- AuCsF$_{6}$ (R$\bar{3}$m, No. 166): LDA cell volume per atom 15.9 Å3/atom
- Co$_{3}$Fe$_{2}$Si (P$\bar{3}$m1, No. 164): HSEsol cell volume per atom 11.0 Å3/atom
- CoIrRuW (Pmmm, No. 47): mBEEF cell volume per atom 13.0 Å3/atom
- Pb2SiGe3 (Cm), at 4 GPa: r2SCAN+SOC cell volume per atom 25.9 Å3/atom
- MgSr$_{2}$S$_{3}$ (P$\bar{3}$m1, No. 164): mBEEF cell volume per atom 24.2 Å3/atom
- Sn2ZnO2Cl2 (C2/m): rVV10 cell volume per atom 19.9 Å3/atom
- Zn$_{3}$Pt (I4/mmm, No. 139): r2SCAN+SOC cell volume per atom 13.9 Å3/atom
- Zr2AgAl (P4/mmm): OFR2 cell volume per atom 19.0 Å3/atom
- MgRb$_{2}$SiS$_{4}$ (I$\bar{4}$2m, No. 121): MACE-MPA-0 (machine-learned potential) cell volume per atom 26.3 Å3/atom
- Cu2O (Pn-3m): vdW-DF3-opt2 cell volume per atom 12.9 Å3/atom [experiment: volume 12.97 Å³/atom (diffraction)]
- ZrPtPb (F-43m): GGA-PBEsol cell volume per atom 22.1 Å3/atom
- tetragonal CHN, pressurized to 3 GPa: HSE06+D3 cell volume per atom 10.8 Å3/atom
- AgPtTi$_{4}$ (Cmmm, No. 65): HSE (remark: doubtful: it relaxed to a cell whose proportions differ from the given one's by over 8%) cell volume per atom 16.4 Å3/atom
- ZnPdCuMg (F$\bar{4}$3m, No. 216): GGA-PBEsol cell volume per atom 14.1 Å3/atom
- GaAs: PET-OMAD-S (machine-learned potential) cell volume per atom 22.7 Å3/atom [experiment: volume 22.59 Å³/atom (diffraction)]
- alpha-O: rev-vdW-DF2 cell volume per atom 17.6 Å3/atom
- InRhPtSc (F$\bar{4}$3m, No. 216): GGA-PBEsol cell volume per atom 16.6 Å3/atom
- Zr$_{3}$SiC (Pm$\bar{3}$m, No. 221): LDA cell volume per atom 16.9 Å3/atom
- IrNb (P4/mmm, No. 123), uniaxial strain ε = -0.5% along [100]: HSE cell volume per atom 15.6 Å3/atom [experiment: unstrained IrNb (P4/mmm): volume 15.68 Å³/atom (diffraction)]
- Al$_{6}$AgTi (P4/mmm, No. 123): HSE cell volume per atom 16.2 Å3/atom
- 1T-TiTe2 (P-3m1): r2SCAN+rVV10 cell volume per atom 27.4 Å3/atom [experiment: volume 26.76 Å³/atom (diffraction)]
- CoNiW2As4 (P-3m1): r²SCAN cell volume per atom 15.0 Å3/atom
- WY$_{6}$O$_{12}$ (R$\bar{3}$, No. 148): r2SCAN+rVV10 cell volume per atom 13.4 Å3/atom [experiment: volume 13.48 Å³/atom (diffraction)]
- ordered Cd$_{0.4}$Hg$_{0.4}$Zn$_{0.2}$S$_{0.2}$Te$_{0.8}$ (Cm, No. 8): GGA-PBEsol cell volume per atom 30.8 Å3/atom
- ordered Ba$_{0.5}$Ca$_{0.5}$HgAl (P$\bar{3}$m1, No. 164): SCAN cell volume per atom 26.2 Å3/atom
- YCu2GeSi (I4mm): GGA-PBEsol cell volume per atom 15.8 Å3/atom
- Cd$_{3}$S$_{2}$Se (Immm, No. 71): GGA-PBEsol cell volume per atom 20.5 Å3/atom
- AlGa$_{3}$N$_{3}$As (Pm, No. 6), biaxially strained by +1.2% in the (001) plane: GGA-PBEsol cell volume per atom 13.7 Å3/atom
- ordered In$_{0.25}$Al$_{0.75}$P$_{0.75}$As$_{0.25}$ (P3m1, No. 156): GFN1-xTB (tight binding) cell volume per atom 22.7 Å3/atom
- Ag$_{2}$SiS$_{3}$ (Cmc2$_{1}$, No. 36): LDA cell volume per atom 19.9 Å3/atom
- Ni$_{2}$LuSi$_{2}$ (I4/mmm, No. 139), uniaxial strain ε = -1% along [100]: PET-OMat-S (machine-learned potential) cell volume per atom 14.4 Å3/atom
- MoPt2-type Pt$_{2}$V, biaxially strained by +1% in the (001) plane: HSE cell volume per atom 14.4 Å3/atom [experiment: unstrained Pt2V (Immm): volume 14.39 Å³/atom (diffraction)]